Simulation summary

[vdW-DF-cx] Hf3CO2 (space group Immm): calculated band gap = 0.0 eV
[DFT (PBEsol)] MgBaAs2 (space group P-6m2, no. 187): volume = 28 A^3/atom
[DFT (PBEsol)] BiAlScLiO6 (space group R3, no. 146), +3% uniaxial strain along [1-100]: volume = 11 A^3/atom
[r2SCAN meta-GGA] Pd4SiGe3 (space group Pmm2, no. 25) (remark: without LO-TO splitting): highest Γ-point phonon frequency = 369 cm⁻¹
[sX-LDA] Ti2MgC (space group P63/mmc, no. 194): calculated band gap = 0.0 eV
[r2SCAN meta-GGA] B5N2P2As (space group I-4m2), -3% uniaxial strain along [001]: E_strain = 11.30 meV/atom, uniaxial stress σ (positive in tension) = -12.15 GPa
[DFT (PBEsol)] Ta3ZrGe2 (space group Fmm2, no. 42): polycrystalline longitudinal sound velocity = 5.171 km s⁻¹, transverse sound velocity v_t of the polycrystalline aggregate = 2.946 km s⁻¹, elastic Debye temperature θ_D = 378.3 K
[HSE06 hybrid DFT] AlWO4 (space group C2/m, no. 12), +3% shear strain between [100] and [010]: lowest optical phonon frequency at Γ (imaginary shown as negative) = 159.8 cm⁻¹
[DFT (PBEsol)] LaNa2CsCl6 (space group R3, no. 146) (remark: doubtful): hole effective mass (harmonic mean over directions) = 2.735 m0
[SOGGA] Ca2Se3 (space group I41md, no. 109): volume = 23 A^3/atom
[SCAN] RuNbTa2 (space group P4/mmm, no. 123), -2.25% biaxial strain in the (100) plane, other dimensions held: DOS within ~0.2 eV of E_F = 0.462 states/eV per atom, ⟨v_F⟩ = 6.120 10⁵ m/s, E_strain = 29.21 meV/atom, avg. in-plane stress (+ = tension) = -13.22 GPa
[DFT (PBEsol)] BeCd3STe3 (space group P3m1): lowest optical phonon frequency at Γ (imaginary shown as negative) = -142.5 cm⁻¹
[HSE06 hybrid DFT] Mo4GeSi7 (space group Pmm2, no. 25): calculated band gap = 0.0 eV
[r2SCAN meta-GGA] B11 TiAu (space group P4/nmm): (ρλ)_ab = 11.24 10⁻¹⁶ Ω m², c-axis resistivity–mean free path product = 27.02 10⁻¹⁶ Ω m²
[Stillinger-Weber (force field)] Hg3SeTe2 (space group P3m1, no. 156): volume = 32 A^3/atom
[PET-MAD-S 1.6 (machine-learned potential)] K2Te (space group Fm-3m), +4.5% uniaxial strain along [001]: volume = 46 A^3/atom; vs lab value: unstrained K2Te (Fm-3m): volume = 45.15 Å³/atom (diffraction)